Calculated properties

Task: estimate the MACE-MPA-0 (machine-learned potential) result for rhombohedral bismuth (No. 166).
Answer: volume 37.0 Å³ per atom
Experimentally, it has a volume of 35.39 Å³/atom (diffraction).

Task: estimate the PET-OMAD-S (machine-learned potential) result for rhombohedral Mg2Sc2Pt3 (No. 166) ((0001) in-plane biaxial strain of +3%).
Answer: volume 18.9 Å³ per atom

Q: What does GGA-PBEsol give for orthorhombic Ti3Rh2Cu2Al (No. 25)?
A: The volume is 14.3 Å³ per atom.

Task: estimate the r2SCAN meta-GGA result for Rh3Ni2Cu (P3m1).
Answer: volume 12.7 Å³ per atom

Task: estimate the r2SCAN meta-GGA result for tetragonal AuSi2 (No. 139).
Answer: volume 17.2 Å³ per atom

Q: What does r2SCAN meta-GGA give for cubic TaNi7 (No. 225) (uniaxially strained by +3% along [110]) (remark: doubtful)?
A: The volume is 11.5 Å³ per atom.

Task: estimate the r2SCAN meta-GGA result for tetragonal ordered Sn0.5Ge1.5Pb3 (No. 119) ((001) in-plane biaxial strain of +1.5%).
Answer: volume 35.7 Å³ per atom

Task: estimate the PET-OMat-S (machine-learned potential) result for monoclinic InAl7As7Bi (No. 8).
Answer: volume 25.3 Å³ per atom

Task: estimate the HSE06+D3 result for orthorhombic CH3SiNO (No. 62) ((001) in-plane biaxial strain of +2%).
Answer: volume 13.4 Å³ per atom

Task: estimate the DFT-LDA result for Sn3Te (P4/mmm).
Answer: volume 28.9 Å³ per atom

Q: What does HSE06+D3(BJ) give for C14H8O2 (P21/c)?
A: The volume is 10.0 Å³ per atom.
As measured, it has a volume of 10.00 Å³/atom (296 K, diffraction).

Task: estimate the GGA-PBEsol result for rhombohedral Ru2Co3Si10 (No. 166).
Answer: volume 13.4 Å³ per atom

Q: What does MS1 give for rhombohedral Cr3Zn3O8 (No. 166) (parallel (FM) spin order)?
A: The volume is 10.5 Å³ per atom.

Q: What does GGA-PBEsol give for triclinic magnesium pyroarsenate (Mg2As2O7) (No. 2)?
A: The volume is 12.0 Å³ per atom.
When Mg2As2O7 (C2/m) is measured, the volume is 11.77 Å³/atom (diffraction).

Task: estimate the r²SCAN+SOC result for monoclinic lanthanum oxyorthosilicate (La2SiO5) (No. 15).
Answer: volume 16.3 Å³ per atom

Task: estimate the MACE-MPA-0 (machine-learned potential) result for Pt2CoNiGe2 (P-4m2).
Answer: volume 13.9 Å³ per atom

Task: estimate the GGA-PBEsol result for rhombohedral Ru3PtAl4 (No. 166).
Answer: volume 13.3 Å³ per atom

Task: estimate the GGA-PBEsol result for tetragonal Ta8Ge (No. 139).
Answer: volume 17.4 Å³ per atom

Task: estimate the PBEsol+D3(BJ) result for Ag (Fm-3m).
Answer: volume 15.9 Å³ per atom
Measurements on it find a volume of 17.05 Å³/atom (293 K, diffraction).

Task: estimate the MACE-MPA-0 (machine-learned potential) result for tetragonal Ca4ZnO5 (No. 79) ((001) in-plane biaxial strain of +1.5%).
Answer: volume 13.6 Å³ per atom

Task: estimate the DFT-LDA result for monoclinic Ga2AlN3 (No. 8) (Cm ordered phase, 39% dissimilar pairs).
Answer: volume 10.9 Å³ per atom

Task: estimate the LDA+SOC result for orthorhombic Sc3Hf2ZrIr6 (No. 65).
Answer: volume 16.3 Å³ per atom

Q: What does r²SCAN+rVV10 give for monoclinic HfSnPt2S8 (No. 10) ((001) in-plane biaxial strain of +1%)?
A: The volume is 21.1 Å³ per atom.

Q: What does r2SCAN meta-GGA give for beta-WB (Cmcm) (-1.6% uniaxial strain along [010])?
A: The volume is 10.3 Å³ per atom.
Experiment gives unstrained WB (I41/amd) a volume of 10.27 Å³/atom (diffraction).

Task: estimate the SevenNet-l3i5 (machine-learned potential) result for rhombohedral Nb7Ir (No. 166).
Answer: volume 18.0 Å³ per atom

Q: What does GGA-PBEsol give for trigonal NiAgCu2In2 (No. 156)?
A: The volume is 15.1 Å³ per atom.

Task: estimate the r2SCAN meta-GGA result for PbCd2SSe2 (Cm).
Answer: volume 30.7 Å³ per atom

Q: What does PET-OMat-S+D3(BJ) (machine-learned potential) give for orthorhombic NaAcPb2S4 (No. 22)?
A: The volume is 25.8 Å³ per atom.

Q: What does GGA-PBEsol give for CrPd8 (I4/mmm) (spins alternating (101) planes)?
A: The volume is 14.3 Å³ per atom.

Q: What does HSE06 hybrid DFT give for rhombohedral CsHgN3O6 (No. 146)?
A: The volume is 15.9 Å³ per atom.

Q: What does DFT-LDA give for monoclinic ordered NiSi0.25Ge0.75 (No. 6) ((010) in-plane biaxial strain of +1.5%)?
A: The volume is 12.5 Å³ per atom.

Task: estimate the GGA-PBEsol result for tetragonal Rh2Pd2SbAs (No. 99) (uniaxially strained by -1% along [110]).
Answer: volume 16.1 Å³ per atom